Calculated properties

| compound | symmetry | system | experimental value | method | remark | result |
|---|---|---|---|---|---|---|
| MnFeNi | P3m1, #156 | - | - | DFT (LDA) | doubtful: it includes the strain energy of another functional's geometry | formation energy 0.0 eV per atom |
| Ge2Si5 | Imma, #74 | - | - | hybrid DFT (HSE06) | - | calculated widest gap near the Fermi level 0.889 eV; calculated gap between filled and empty levels 0.889 eV |
| HfZrN2 | P-6m2 | (11-20) surface, 7.9 Å film | - | DFT (PBE) | - | mean distance to the nearest neighbour 2.169 Å; distance between the film's outermost nuclei 6.329 Å; shortest distance between two atoms 2.073 Å |
| Hf3Si3N8 | C2, #5 | - | - | DFT (PBE) | doubtful | hole mass (harmonic mean over directions) 3.375 m_e |
| lithium nitride hydride(001) | I41/a, #88 | film 4.9 angstroms in thickness | - | DFT (PBEsol) | - | surface energy 0.8 J/m² |
| CdHgSSe | R3m | (11-20) surface, 4.3 Å film | - | SevenNet-0 (machine-learned potential) | - | surface energy 0.2 J/m² |
| ordered WS1.75Se0.25 | P3m1, #156 | point defect Cl_S (site 2 of 7), 14.3% Cl doping | - | rev-vdW-DF2 | - | calculated gap between filled and empty levels 0.000 eV |
| MoGeSi(110) | I4mm, #107 | film 11.5 angstroms in thickness | - | rSCAN | - | work function 4.2 eV |
| lithium carbodiimide(100) | I4/mmm, #139 | film 3.7 angstroms in thickness | - | PBE0@PBE | - | ionization energy 6.2 eV |
| TaNbC2 | P-6m2 | (11-20) surface, 6.1 Å film | - | RPBE | - | work function 3.3 eV |
| ordered HfSnS1.5Se2.5 | Cm, #8 | ultrathin sheet, 2 monolayers | - | PBE+D3(BJ) | - | hole mass (harmonic mean over directions) 0.343 m_e |
| ordered Mg0.5Zn0.5Sn0.5Ge0.5O3 | R3, #146 | - | - | GW (G0W0 from PBE) | - | calculated band gap 4.2 eV |
| ordered In0.5Al0.5N(11-20) | P3m1, #156 | film 9.9 angstroms in thickness | - | PBE+D3 | - | electron affinity 4.0 eV |
| ordered Mg2Si0.5Ge0.5(11-20) | R-3m, #166 | film 4.5 angstroms in thickness | - | PET-OMat-S (machine-learned potential) | - | surface energy 0.7 J/m² |
| SbAsP2 | P1, #1 | ultrathin sheet, 1-layer-thick film | - | r²SCAN+D3(BJ) | doubtful: it includes the strain energy of another functional's geometry | formation energy 0.2 eV per atom |
| rhombohedral sodium niobium oxide(11-20) | R3c, #161 | film 11.0 angstroms in thickness | - | DFT (LDA) | - | ionization energy 6.7 eV |
| wurtzite aluminum nitride(10-10) | P63mc, #186 | film 10.8 angstroms in thickness | bulk AlN (wurtzite, P63mc): band gap = 6.2 eV (300 K, direct) | HSE06+D3(BJ)-ATM | - | calculated smallest direct gap 3.970 eV |
| distrontium germanide | Pnma, #62 | - | a = 8.153, b = 5.166, c = 9.593 Å (diffraction, on the paper's own axes) | DFT (PBEsol) | - | lattice constant a 8.017 Å; lattice constant b 5.126 Å; lattice constant c 9.520 Å; density 4.209 g/cm³; mean distance to the nearest neighbour 3.180 Å; shortest distance between two atoms 3.149 Å |
| zincblende tin carbide(110) | - | hydrogen-terminated film, 3.6 Å thick | - | HSE06@PBE | - | electron affinity 1.6 eV |
| Ni6GaSi | P4/mmm | Co substituting for Ni (next to 4 Ga and 8 Ni), 1 in 24 | - | DFT (PBEsol) | doubtful | density of states within about 0.4 eV of the Fermi level 0.765 states/eV per atom; spin polarisation near the Fermi level -28.62 % |
| rutile stannic oxide(100) | P42/mnm, #136 | film 11.9 angstroms in thickness | bulk SnO2 (P42/mnm): band gap = 3.6 eV (300 K, optical) | DFT (LDA) | - | calculated smallest direct gap 1.405 eV |
| CaSc2ZrO6(010) | P21/c, #14 | film 7.7 angstroms in thickness | - | DFT (PBE) | - | ionization energy 6.2 eV |
| ZrSn2S6 | - | ultrathin sheet | - | WC | - | ionization energy 6.7 eV |
| wurtzite CdSe | P63mc | (11-20) surface, 8.6 Å film | CdSe (P63mc): electron affinity = 4.95 eV (approximate value) | revTPSS | - | electron affinity 4.1 eV |